Task: estimate the HSE06 result for substitutional Te on the As site (next to 4 In) in tetragonal ordered In0.875Ga0.125As (I-4m2, tetragonal) (1-in-16 replacement) (remark: doubtful: it includes the strain energy of another functional's geometry).
Answer: substitution energy 0.66 eV

Task: estimate the LAK result for substitutional C on the N site in hexagonal ordered Hf0.5Zr0.5N (P-6m2, hexagonal) (25% C substitution).
Answer: density of states within about 0.4 eV of the Fermi level 0.237 states/eV per atom

Task: estimate the r2SCAN+D3(BJ) result for a neutral missing Mo atom (site 2 of 4) in monoclinic Mo4 N8 Ru1 Ti3 (Cm, monoclinic) (calculated in a cell of 32 atoms).
Answer: density of states within about 0.4 eV of the Fermi level 0.398 states/eV per atom

Task: estimate the optB88-vdW result for tetragonal Cl1 K2 O1 Rb1 (P4/mbm, tetragonal).
Answer: elastic constant C44 10.58 GPa, Poisson's ratio (Hill average) 0.272, longitudinal speed of sound in a polycrystal 3.886 km/s, transverse speed of sound in a polycrystal 2.175 km/s and elastic Debye temperature 238.6 K

Task: estimate the r²SCAN result for the tetragonal Co8 V1(110) surface (I4/mmm, tetragonal) (10.4 Å thick film) (remark: doubtful).
Answer: density of states within about 0.2 eV of the Fermi level 0.753 states/eV per atom, spin polarisation near the Fermi level -48.03 % and largest spin moment on one atom 1.889 μB

Q: What does TM give for Li11PbNb4O16 (P2)?
A: The largest spin moment on one atom is 0.643 μB.

Task: estimate the PBEsol result for the orthorhombic Rh2 V1(010) surface (Pnma, orthorhombic) (8.1 Å thick film).
Answer: work function 4.88 eV

Q: What does vdW-DF3-opt2 give for a neutral missing Mo atom in cubic Ba2 Mo1 O6 Ti1 (Fm-3m, cubic) (vs. pure elements, 40 atoms/cell) (remark: doubtful)?
A: The formation energy is 3.64 eV.

Task: estimate the PBEsol result for a neutral Nb antisite on the W site in tetragonal ordered Nb2W0.5Mo2.5 (P4/mmm, tetragonal) (calculated in a cell of 40 atoms).
Answer: density of states within about 0.4 eV of the Fermi level 0.611 states/eV per atom

Task: estimate the HSE06 result for the (110) surface of MoPtPdNi (P4mm) (7.7 Å film) (remark: doubtful: it includes the strain energy of another functional's geometry).
Answer: surface energy 2.28 J/m2

Task: estimate the HSE06 result for a (100) thin film of tungsten monoboride (WB) (≈10 Å thick, W → V substitution at the outermost W sites).
Answer: density of states within about 0.2 eV of the Fermi level 0.338 states/eV per atom, spin polarisation near the Fermi level -3.72 % and largest spin moment on one atom 1.382 μB

Task: estimate the r²SCAN result for substitutional P on the Te site in trigonal S5 Te1 Ti3 (P3m1, trigonal) (1-in-4 replacement) (remark: doubtful: it includes the strain energy of another functional's geometry).
Answer: substitution energy 0.67 eV

Q: What does r2SCAN+rVV10 give for Nb substituting for Sc in ScNi2In (Fm-3m) (12.5% Nb)?
A: The density of states within about 0.4 eV of the Fermi level is 0.655 states/eV per atom.

Task: estimate the HSE06 result for a neutral interstitial H atom in hexagonal Ge1 Na1 P1 (P63mc, hexagonal) (calculated in a cell of 24 atoms).
Answer: calculated widest gap near the Fermi level 1.179 eV and calculated gap between filled and empty levels 0.000 eV

Task: estimate the HISS result for the hexagonal Co1 Fe1 Si1(10-10) surface (P-62m, hexagonal) (20.3 Å thick film).
Answer: calculated band gap 0.00 eV

Q: What does PBEsol+DMFT give for a neutral Al antisite on the Fe site in cubic Al1 Co1 Fe1 Ni1 (F-43m, cubic) (calculated in a cell of 32 atoms)?
A: The largest lasting moment of a d shell in the paramagnet is 2.519 μB and the largest instantaneous moment of a d shell is 2.735 μB.

Task: estimate the PBEsol result for the (010) surface of KHO (P21/c) (9.8 Å film).
Answer: surface energy 0.38 J/m2

Q: What does PBEsol give for the tetragonal Ga3 La1 Rh1(100) surface (I4mm, tetragonal) (4.3 Å thick film)?
A: The density of states within about 0.2 eV of the Fermi level is 1.115 states/eV per atom.

Task: estimate the HSE06 result for the trigonal Ba3 Fe1 O6 Sb2(10-10) surface (P-3m1, trigonal) (5.0 Å thick film) (remark: not the ground state; doubtful: it includes the strain energy of another functional's geometry).
Answer: surface energy 0.61 J/m2

Q: What does HSEsol give for hexagonal Cu5 Sc1 (P6/mmm, hexagonal)?
A: The density of states within about 0.4 eV of the Fermi level is 0.412 states/eV per atom, the shear modulus (Hill average) is 49.10 GPa, the Young's modulus (Hill average) is 130.1 GPa, the elastic constant C11 is 191.2 GPa, the elastic constant C12 is 87.59 GPa and the elastic constant C13 is 83.46 GPa.

Task: estimate the PBEsol result for the (101) surface of V3B2 (P4/mbm) (5.3 Å film).
Answer: work function 3.91 eV

Q: What does r²SCAN give for monoclinic As2 In6 P3 Sb1 (Pm, monoclinic)?
A: The calculated gap between filled and empty levels is 0.067 eV.

Task: estimate the LDA result for substitutional Te on the Cl site in cubic Au1 Cl3 K4 (Pm-3m, cubic) (1-in-12 replacement).
Answer: net spin moment of the cell 1 μB and largest spin moment on one atom 0.745 μB

Task: estimate the SCAN+rVV10 result for monoclinic Au1 Y1 (P21/m, monoclinic).
Answer: calculated band gap 0.00 eV

Q: What does HLE17 give for the monoclinic Ag1 Ba1 Sb1 Se3(010) surface (P21/m, monoclinic) (6.3 Å thick film)?
A: The calculated smallest direct gap is 1.069 eV.

Q: What does PBEsol+SOC give for the tetragonal Ca1 Mn1 Sb2(101) surface (P4/nmm, tetragonal) (7.9 Å thick film) (remark: not the ground state)?
A: The work function is 3.90 eV.

Q: What does PET-OMAD-S (machine-learned potential) give for a neutral Zr vacancy in Hf2Zr2Al3 (Cmmm) (28-atom cell, from the pure elements)?
A: The formation energy is 3.41 eV.

Task: estimate the HSE06 result for trigonal Fe3 La1 O9 Sr2 (P-3m1, trigonal).
Answer: largest spin moment on one atom 3.894 μB
In the lab, Fe3 La1 O9 Sr2 (P-3c1) shows an ordered moment of 2.53 μB (for Fe, 5 K, neutron powder diffraction).

Q: What does PBEsol give for the monoclinic Au2 La2 Ni1(001) surface (C2/m, monoclinic) (10.5 Å thick film)?
A: The work function is 3.02 eV.

Task: estimate the PBEsol result for substitutional K on the Ti site in anatase (titanium dioxide) (1-in-10 replacement).
Answer: substitution energy 11.55 eV

Q: What does rVV10 give for substitutional Li on the W site in 2H-tungsten diselenide (1-in-18 replacement) (remark: doubtful: the moment doesn't fit the electron count, so bands are partly filled on this k-mesh)?
A: The calculated widest gap near the Fermi level is 0.416 eV and the calculated gap between filled and empty levels is 0.000 eV.
In the lab, undoped WSe2 (2H, P63/mmc) shows a band gap of 1.2 eV (bulk, indirect).

Task: estimate the LDA result for monoclinic Ga1 Ir2 Ti8 (C2/m, monoclinic) (remark: doubtful: it includes the strain energy of another functional's geometry).
Answer: formation energy -0.48 eV/atom